First-principles data

DFT-PBEsol predicts that dirhodium phosphide in Pnma has a volume of 13 Å³ per atom. Experiment gives Rh2P (Fm-3m) a volume of 13.90 Å³/atom (diffraction).
GFN1-xTB (tight binding) predicts that SnSiGe2 in Pm (under biaxial strain of +1.5% in the (100) plane) has a volume of 26 Å³ per atom.
DFT-r2SCAN predicts that B20 iron monosilicide (P = 8 GPa) has a volume of 10 Å³ per atom.
DFT-r2SCAN gives Pt3Ir3Hf2B2 in P4mm a volume of 15 Å³ per atom.
WC predicts that Ti4Hf3N7 in C2/m has a volume of 10 Å³ per atom.
PET-OMat-S (machine-learned potential) gives CaPbPt3O8 in R3m (+3% uniaxial strain along [11-20]) a volume of 14 Å³ per atom.
PET-MAD-S 1.6 (machine-learned potential) gives TaVO5 in I4mm (at 4 GPa) a volume of 16 Å³ per atom. Measurements on TaVO5 (Pnma) at ambient pressure find a volume of 16.19 Å³/atom (diffraction).
SevenNet-l3i5 (machine-learned potential) gives TlMg10As in Amm2 (remark: doubtful: it relaxed to a cell whose proportions differ from the given one's by over 8%) a volume of 23 Å³ per atom.
DFT-r2SCAN gives MoZrSi4 in Cmme a volume of 15 Å³ per atom.
SevenNet-l3i5 (machine-learned potential) predicts that Hf4ScN5 in I4/m (ε_[110] = -1%, uniaxial) has a volume of 12 Å³ per atom.
DFT-PBEsol predicts that SnGeSi4 in Imm2 (under biaxial strain of +1.5% in the (001) plane) has a volume of 23 Å³ per atom.
PET-OMat-S (machine-learned potential) gives Pb3CdSeTe3 in Pmmm (-1.2% uniaxial strain along [010]) a volume of 32 Å³ per atom.
DFT-PBEsol predicts that MoZrCaO6 in P312 has a volume of 13 Å³ per atom.
PET-MAD-S 1.6 (machine-learned potential) gives Nb4N5 in I4/m a volume of 11 Å³ per atom. When Nb4N5 (I4/m) is measured, the volume is 11.28 Å³/atom (diffraction).
DFT-r2SCAN predicts that Ga6N5P in P3m1 has a volume of 13 Å³ per atom.
DFT-PBEsol gives HfTiO4 in I41/amd a volume of 12 Å³ per atom.
AM05 gives NbOS in Cmmm a volume of 15 Å³ per atom.
DFT-PBE gives Co8TiNb2Ta in P3m1 a volume of 13 Å³ per atom.
PBE+D3(BJ) predicts that WTaSSe3 in Pm (ε_[100] = -1.5%, uniaxial) has a volume of 20 Å³ per atom.
DFT-PBEsol gives trisodium thioantimonite in R3c (P = 2 GPa) a volume of 21 Å³ per atom.
MACE-MPA-0 (machine-learned potential) predicts that FePd in Pm-3m (remark: not the ground state) has a volume of 14 Å³ per atom.
PET-OMAD-S (machine-learned potential) predicts that B2SbN in P-4m2 has a volume of 12 Å³ per atom.
PET-MAD-S 1.6 (machine-learned potential) gives Cd3SeTe2 in Imm2 (under biaxial strain of +1.5% in the (010) plane) a volume of 34 Å³ per atom.
CHGNet 0.3.0 (machine-learned potential) predicts that Cd2Ta2O7 in Fd-3m has a volume of 13 Å³ per atom. When it is measured, the volume is 12.71 Å³/atom (diffraction).